Calculated properties

| crystal | symmetry | system | theory | remark | result | experimental value |
|---|---|---|---|---|---|---|
| MgZn4O5 (magnesium zinc oxide) | I-4m2, tetragonal | - | PBEsol+U | - | electron band mass 0.25 m₀ | - |
| Pb3CdS4 (lead cadmium sulfide) | Pmmm, orthorhombic | - | r2SCAN+rVV10+SOC | - | atomic volume 25 Å3/atom | - |
| Cu2MnSnS4 (copper manganese tin sulfide) | I-4, tetragonal | on the lattice of Cu2MgSnS4 | DFT (PBEsol) | - | mean density of states in a window of roughly ±0.2 eV centred on E_F 0.104 states/eV per atom; spin polarization P close to the Fermi level -4.56 %; highest spin magnetic moment among all atomic sites 4.044 μ_B | unstrained Cu2MnSnS4 (I-42m): ordered moment 4.28 μB (single crystal, for Mn, 2 K, single-crystal neutron diffraction) |
| CoIrNi4Cu2 intermetallic | I4/mmm, tetragonal | - | DFT (r2SCAN) | - | atomic volume 11 Å3/atom | - |
| Pd3TeS4Se | R3, rhombohedral | - | r2SCAN+D3(BJ) | - | density 6.441 g/cm3; average nearest-neighbor distance ⟨d_NN⟩ 2.442 Å; unit-cell parameter a 6.357 Å; unit cell dimension c 14.46 Å; average distance between Pd and its 6 nearest neighbours 2.473 Å | - |
| TlCuHfSe3 | Cmcm | - | hybrid DFT (HSE06) | - | theoretical band gap 1.1 eV | - |
| V2Mn3Al intermetallic | Cmmm, orthorhombic | +1.6% uniaxial strain along [100] | PET-OMat-S (machine-learned potential) | - | atomic volume 12 Å3/atom | - |
| KRbCaZn2Se4 | Cm, monoclinic | - | SevenNet-l3i5+D3(BJ) (machine-learned potential) | - | atomic volume 27 Å3/atom | - |
| ZrRhAg2 intermetallic | I4/mmm, tetragonal | - | MS2 | - | atomic volume 17 Å3/atom | - |
| Pb3Sn3S4Se2 | P3m1, trigonal | -1% uniaxial strain along [0001] | DFT (r2SCAN) | - | unit cell dimension c 20.71 Å; density 6.609 g/cm3; average nearest-neighbor distance ⟨d_NN⟩ 2.924 Å; shortest Pb–neighbor distance in the first coordination shell 2.923 Å; largest Pb–ligand distance in the first coordination shell 3.055 Å; mean transverse strain ε_trans 0.004 % | - |
| RbSrCaO6I | R3, rhombohedral | at 10 GPa | PBEsol0 | - | atomic volume 14 Å3/atom | - |
| Mg5SSe4 | Immm, orthorhombic | +3.6% uniaxial strain along [010] | DFT (r2SCAN) | - | atomic volume 20 Å3/atom | - |
| CdZn4Se4Te | Imm2, orthorhombic | at 1.5 GPa | Stillinger-Weber (force field) | without LO-TO splitting | highest-frequency Γ mode without LO–TO splitting 335 cm^-1 | - |
| Y4HfZrN6 (yttrium hafnium zirconium nitride) | C2/m, monoclinic | -1.2% biaxial strain in the (001) plane | PET-MAD-S 1.6 (machine-learned potential) | - | strain energy 4.779 meV atom⁻¹; avg. in-plane stress (+ = tension) -4.814 GPa | - |
| Mo2GeSi3 | P4mm | - | LDA (VWN) | - | mean density of states in a window of roughly ±0.2 eV centred on E_F 0.101 states/eV per atom | - |
| CaTiIr2Ge (calcium titanium iridium germanide) | I-4m2, tetragonal | - | DFT (LDA) | - | mean density of states in a window of roughly ±0.2 eV centred on E_F 0.676 states/eV per atom | - |